First-principles data

DFT-PBE gives ZnMgSe$_2$ (P3m1, #156) a stiffness matrix element C13 of 31.36 GPa, a stiffness matrix element C33 of 91.51 GPa and a stiffness matrix element C44 of 16.13 GPa. SevenNet-l3i5+D3(BJ) (machine-learned potential) predicts that TaLi$_2$OF$_5$ (P3$_1$, #144) (remark: without LO-TO splitting) has a maximum zone-center phonon frequency (no LO-TO splitting) of 903 1/cm. hybrid DFT (HSE06) predicts that GaSc$_2$N$_3$ (I4/mmm, #139) has a theoretical bandgap energy of 1.49 eV. DFT (LDA) gives TaHfSe4 (P2/m) a volume of 21.7 Å³ per atom. DFT-PBE predicts that Li2Fe3TeO8 (P63mc) has a net spin moment of 0.94 μB/atom. HSE06@PBE gives CO2 (P3221) (at 7.5 GPa) a theoretical bandgap energy of 8.68 eV. PBE+U predicts that RhCo$_2$O$_4$ (Cm, #8) has a volume of 10.9 Å³ per atom. PET-OMAD-S+D3(BJ) (machine-learned potential) gives SiS2 (P21/c) (remark: without LO-TO splitting) a maximum zone-center phonon frequency (no LO-TO splitting) of 595 1/cm. As measured, SiS2 (bulk chain structure of edge-sharing tetrahedra, Ibam) has a highest zone-centre phonon of 630 cm⁻¹ (Raman).